Q: What does DFT (PBEsol) give for VCuI2F [P2/m] (cell parameters taken from VCuBr2F)?
A: The D(E) averaged from about 0.2 eV below to about 0.2 eV above EF is 0.524 states/eV per atom, the electron spin polarization in an energy window around EF is 76.32 % and the maximum site-projected spin moment is 2.314 μ_B.

Task: estimate the r2SCAN meta-GGA result for GeSb [P6_3/mmc] (remark: doubtful: it includes the strain energy of another functional's geometry).
Answer: energy relative to the rock-salt phase 42.97 meV atom⁻¹

Q: What does PBE+U give for the potassium europium gold arsenide K3Eu2AuAs2 [P6_3/mmc]?
A: The maximum site-projected spin moment is 6.830 μ_B.

Task: estimate the SCAN result for CsAuC2N2 [R-3] (remark: doubtful: it includes the strain energy of another functional's geometry).
Answer: E_f -0.2 eV atom⁻¹

Task: estimate the DFT (PBE) result for ordered Zr0.5Hf0.5N [Pmmn].
Answer: V/N 12 Å³/atom

Q: What does rev-vdW-DF2 give for PbZnSSe [P-6m2] (cell parameters taken from SnZnSSe)?
A: The calculated smallest valence-to-conduction band gap at the same k-point is 0.942 eV.

Q: What does GW (G₀W₀@LDA) give for the aluminum nitride AlN ((0001) biaxial strain, ε = -2.4%)?
A: The calculated smallest valence-to-conduction band gap at the same k-point is 6.464 eV.
As measured, unstrained AlN (wurtzite, P63mc) has a band gap of 6.2 eV (298 K).

Q: What does DFT (PBE) give for the barium iron tantalum oxide Ba2FeTaO6 [P4/mmm] (antiferromagnetic order between adjacent (001) planes)?
A: The unit-cell parameter a is 4.035 Å, the cell parameter along the c axis is 8.541 Å, the ρ is 7.254 g/cm^3 and the average nearest-neighbor distance is 2.164 Å.

Task: estimate the WC result for Fe2GaO4 [Imma].
Answer: maximum site-projected spin moment 3.632 μ_B

Task: estimate the DFT (PBE) result for Sc2BiFeO6 [Cm] (+2% biaxial strain in the (001) plane, other dimensions held).
Answer: magnetic moment per atom 0.5 μB per atom

Q: What does r2SCAN meta-GGA give for Hf2Zr2NbN5 [R3m]?
A: The D(E) averaged from about 0.2 eV below to about 0.2 eV above EF is 0.302 states/eV per atom.

Task: estimate the PET-OMat-S (machine-learned potential) result for the hafnium zirconium niobium nitride HfZrNbN3 [P-3m1] ((0001) biaxial strain, ε = -3%).
Answer: V/N 11 Å³/atom

Q: What does DFT (PBE) give for Fe7Co intermetallic [Im-3m]?
A: The D(E) averaged from about 0.2 eV below to about 0.2 eV above EF is 0.739 states/eV per atom, the electron spin polarization in an energy window around EF is 30.25 % and the maximum site-projected spin moment is 2.477 μ_B.

Q: What does DFT (PBEsol) give for PtNi4Zn5 intermetallic [C2/m]?
A: The unit-cell parameter a is 7.660 Å, the unit-cell parameter b is 3.805 Å, the cell parameter along the c axis is 8.332 Å, the ρ is 10.41 g/cm^3, the average nearest-neighbor distance is 2.476 Å and the β (conventional cell) is 96.22 degrees.

Task: estimate the revPBE+D3 result for the magnesium telluride MgTe [P6_3mc].
Answer: electron band mass 0.18 m_e

Task: estimate the DFT (PBEsol) result for the cesium mercury chloride Cs2HgCl4 [P2_1].
Answer: ρ 4.036 g/cm^3, average nearest-neighbor distance 2.758 Å, unit-cell parameter a 7.428 Å, unit-cell parameter b 7.361 Å, cell parameter along the c axis 9.719 Å and β (conventional cell) 109.6 degrees

Task: estimate the vdW-DF-C09 result for rhombohedral CrBr3 ((0001) biaxial strain, ε = -1%) (remark: doubtful).
Answer: electron band mass 1.74 m_e

Task: estimate the DFT-LDA result for the copper oxide Cu2O [Pn-3m] (biaxially strained by +2.4% in the (001) plane, cell otherwise fixed).
Answer: electron band mass 0.93 m_e
When unstrained Cu2O (cuprite, Pn-3m) is measured, the electron mass is 1 m_e (single crystal, 1.2 K, magneto-absorption up to 32 T with exciton level fit).

Task: estimate the DFT (PBE) result for Cu2BiSbS4 [P2_1/m] (uniaxial strain ∥ [010]: +2.4%, transverse dimensions constant).
Answer: calculated smallest valence-to-conduction band gap at the same k-point 0.628 eV

Q: What does EAM (force field) give for TiMoAl intermetallic [P3m1]?
A: The elastic stiffness coefficient c44 is 14.13 GPa, the Poisson's ratio νH in the Hill approximation is 0.362, the vL (polycrystal) is 4.460 km/s, the vt (polycrystal) is 2.075 km/s and the Debye temperature from elastic constants is 268.7 K.

Task: estimate the DFT (PBEsol) result for Y2MnCoO6 [P-6m2] (+1% biaxial strain in the (11-20) plane) (remark: not the ground state).
Answer: V/N 12 Å³/atom

Q: What does optB88-vdW give for TiSi3O8 [P3m1] (+4.5% biaxial strain in the (10-10) plane)?
A: The calculated band-gap energy is 3.6 eV.

Task: estimate the DFT (PBE) result for Ti3Ta5C4 [P3m1] (-1% uniaxial strain along [0001]) (remark: doubtful: the average over energy may be far from the value at the Fermi level itself, and can even change the other way).
Answer: D(E) averaged from about 0.4 eV below to about 0.4 eV above EF 0.616 states/eV per atom

Task: estimate the r2SCAN meta-GGA result for TaW2Mo2 [C2/m] (+0.8% biaxial strain in the (001) plane).
Answer: V/N 16 Å³/atom